Calculated properties

| compound | space group | case | observed | theory | remark | result |
|---|---|---|---|---|---|---|
| hexagonal ZrCr6Ge6 | P6/mmm | - | - | r²SCAN+rVV10 | - | D(E) averaged from about 0.4 eV below to about 0.4 eV above EF 0.725 states/eV per atom |
| orthorhombic Zr4Sn | Imma | Zr-site Y (Y(Zr)) (11-fold site), x_Y = 12.5% | - | LDA | - | D(E) averaged from about 0.4 eV below to about 0.4 eV above EF 1.167 states/eV per atom |
| FeCoAl | P3m1 | neutral Fe-on-Co antisite (8-fold site), 36-atom cell, from the pure elements | - | mBEEF | doubtful: it includes the strain energy of another functional's geometry | defect formation energy 0.28 eV |
| orthorhombic Ca2PtPd3Ga4 | C222 | Ga-site Si (Si(Ga)) (site 2 of 3), sublattice concentration 1/12 | - | r2SCAN | - | D(E) averaged from about 0.4 eV below to about 0.4 eV above EF 0.430 states/eV per atom |
| CsNa2TaSe4 | I-42m | - | - | PBEsol | - | average high-frequency dielectric constant 4.400; orientationally averaged refractive index in the long-wavelength limit 2.098 |
| hexagonal copper(I) phosphide | - | - | - | HISS | - | D(E) averaged from about 0.4 eV below to about 0.4 eV above EF 0.061 states/eV per atom |
| hexagonal Zr3RhCu2Al3 | P-62m | - | - | PBEsol | - | E_f -0.59 eV per atom |
| RuCuZn2 | R-3m | - | - | HSEsol | - | ⟨vF⟩ 6.926 10⁵ m/s |
| cubic ScHfCo4 | F-43m | neutral Hf vacancy (V(Hf)), 24-atom supercell, referenced to the pure elements | - | HSE06 | doubtful: it includes the strain energy of another functional's geometry | defect formation energy -9.76 eV |
| monoclinic SrSnGeO5 | C2/c | Sn-site Pb (Pb(Sn)), sublattice concentration 1/4 | - | RS-DDH+SOC | - | calculated widest band gap in the vicinity of the Fermi level 4.861 eV; calculated HOMO-LUMO energy gap ΔEHL 4.861 eV |
| delafossite silver indium oxide | - | Ag-site Ta (Ta(Ag)), sublattice concentration 1/7 | undoped AgInO2 (R-3m): band gap 2.0 eV | DD-r²SCANH | - | calculated widest band gap in the vicinity of the Fermi level 0.620 eV; calculated HOMO-LUMO energy gap ΔEHL 0.620 eV; total spin moment ms of the cell 2 μ_B |
| orthorhombic Fe4PdNi5 | Pmmm | - | - | PBEsol+SOC | - | D(E) averaged from about 0.4 eV below to about 0.4 eV above EF 0.898 states/eV per atom; largest local spin magnetic moment μ_spin 2.717 μ_B; max. abs. orbital moment on a single atom 0.054 μ_B |
| monoclinic Cd2SnBr6 | C2/m | Cd-site Al (Al(Cd)), sublattice concentration 1/8 | - | LDA | doubtful: a missing or small moment may come from starting with too little spin, or none | calculated widest band gap in the vicinity of the Fermi level 1.271 eV; calculated HOMO-LUMO energy gap ΔEHL 0.000 eV |
| cubic perovskite rubidium calcium hydride | - | Ca-site Y (Y(Ca)), sublattice concentration 1/8 | - | LAK | doubtful | total spin moment ms of the cell 0.263 μ_B; largest local spin magnetic moment μ_spin 0.079 μ_B |
| orthorhombic ScPdSi (001) | Pnma | 3.7 Å thick layer | - | PBEsol | - | surface energy γ 1.80 J/m2 |
| hexagonal SrPt3Si2 (10-10) | P63/mmc | 3.6 Å thick layer | - | SCAN+rVV10 | doubtful: it includes the strain energy of another functional's geometry | surface energy γ 1.82 J/m2 |
| tetragonal ordered PbSe0.5Te0.5 | I41/amd | - | PbSe0.5Te0.5 (alloy, Fm-3m): band gap 0.3 eV (300 K, optical gap) | HSE06 | - | calculated widest band gap in the vicinity of the Fermi level 0.838 eV; calculated HOMO-LUMO energy gap ΔEHL 0.838 eV |
| tetragonal Co2PtPd (100) | P4/nmm | 6.6 Å thick layer | - | HSE06 | - | D(E) averaged from about 0.2 eV below to about 0.2 eV above EF 0.291 states/eV per atom; spin polarization near the Fermi level -16.61 %; largest local spin magnetic moment μ_spin 2.497 μ_B |
| trigonal Ti3WAl2C2 (11-20) | P3m1 | 6.0 Å thick layer | - | PBEsol | - | D(E) averaged from about 0.2 eV below to about 0.2 eV above EF 0.629 states/eV per atom |
| trigonal ZrMoN2 | P31m | - | - | r2SCAN | - | calculated HOMO-LUMO energy gap ΔEHL 0.150 eV |
| Sr2Pd3CuZn4 | P-4m2 | Al substituting for Zn (site 1 of 3), 25% Al | - | LDA | - | D(E) averaged from about 0.4 eV below to about 0.4 eV above EF 0.424 states/eV per atom |
| LiAlSi2O6 | C2/c | (001) surface, 7.4 Å film | - | r²SCAN+D3(BJ) | - | ionization energy 6.47 eV |
| LaRhAsF | P4/nmm | (101) surface, 7.3 Å film | - | OFR2 | - | electron affinity (EA) 2.78 eV |
| Zn2MgCdS3Se | Pm | - | - | PET-OMat-S (machine-learned potential) | - | shear modulus (VRH average) 23.56 GPa; Young's modulus E in the Hill approximation 62.18 GPa; highest phonon frequency at q = 0 for the cell used in the calculation 343.2 1/cm; enthalpy of mixing ΔH_mix from the Pmm2 end members Zn2Cd2S3Se and Zn2Mg2S3Se -0.128 meV/atom; polycrystalline Poisson's ratio ν (Hill average) 0.319; speed of sound (longitudinal, polycrystalline) 4.732 km/s |